First-principles data

| formula | symmetry | theory | result | experiment |
|---|---|---|---|---|
| BeCr2O7 | P42/m | r²SCAN+U | ΔHf -1.80 eV per atom | - |
| monoclinic ReCaN3 | C2/c | DFT-r2SCAN | magnetic moment 0.00 μB per atom | - |
| CoO(OH) | Fdd2 | r²SCAN+rVV10 | ρ 5.66 g cm⁻³; energy above the convex hull of competing phases -22 meV atom⁻¹; E_coh per atom 4.54 eV per atom | CoO(OH) (R-3m): density = 4.6 g/cm³ |
| tetragonal SrBaBr2F2 | P4mm | DFT-r2SCAN | magnetic moment 0.00 μB per atom | - |
| ThTi2N4 | Pnma | DFT-r2SCAN | ρ 7.72 g cm⁻³; energy above the convex hull of competing phases 90 meV atom⁻¹; E_coh per atom 6.59 eV per atom | - |
| monoclinic Cr2MnO6 | P2_1 | r²SCAN+U | ΔHf -1.97 eV per atom | - |
| LiRuF6 | P-31c | DFT-r2SCAN | ΔHf -2.33 eV per atom | - |
| orthorhombic LiOH·H2O | Cmc2_1 | r²SCAN+D4 | ρ 1.56 g cm⁻³ | LiOH(H2O) (monoclinic, C2/m): density = 1.51 g/cm³ |
| cubic monocalcium silicate perovskite | Pm-3m | DFT-HSE06 | theoretical smallest direct gap 6.93 eV | - |
| rhombohedral SiNH6 | R-3m | r²SCAN+rVV10 | theoretical Eg 4.35 eV | - |
| clinopyroxene magnesium metagermanate | - | DFT-HSE06 | theoretical smallest direct gap 4.73 eV | MgGeO3 (Pbca): optical gap = 5.68 eV (polycrystal, 295 K, diffuse reflectance) |
| tetragonal Ir2SrGe2 | I4/mmm | DFT-r2SCAN | theoretical Eg 0.00 eV | - |